First-principles data

formula; symmetry; system; functional; remark; result; measured
Li16Hf6Fe7; Fm-3m; -; DFT (PBE); -; largest spin moment on one atom 2.810 μB; -
rhombohedral InGa2AlO6; No. 146; -2.4% equibiaxial strain in (0001); DFT (PBEsol); -; "energy relative to the unstrained cell 17.10 meV/atom; mean in-plane stress, positive in tension -11.21 GPa"; -
cubic IrSi2; No. 225; ε_[001] = +1.2%, uniaxial; DFT (PBEsol); without LO-TO splitting; top optical phonon 319 cm-1; -
Mg2PI; R3m; -; PBE0@PBE; -; calculated band gap 2.6 eV; -
thallium indium disulfide-III; -; +2% biaxial strain in (11-20), no Poisson relaxation; DFT (PBEsol); without LO-TO splitting; top optical phonon 272 cm-1; -
trigonal TaWN2; No. 156; ε_[0001] = -1%, uniaxial; r2SCAN meta-GGA; -; calculated band gap 0.0 eV; -
trigonal Li2SnN2; No. 164; ε_[0001] = +1.5%, uniaxial; PBE+D3; -; "energy relative to the unstrained cell 1.248 meV/atom; uniaxial stress, positive in tension 2.567 GPa"; -
B1 thallium chloride; -; -; DFT (PBEsol); -; "density 6.318 g/cm³; mean distance to the nearest neighbour 3.159 Å; lattice constant a 6.318 Å; mean distance from the Cl site to its 6 nearest neighbours 3.159 Å"; "density 6.37 g/cm³ (NaCl structure); TlCl (Fm-3m): a = 6.3 Å (film)"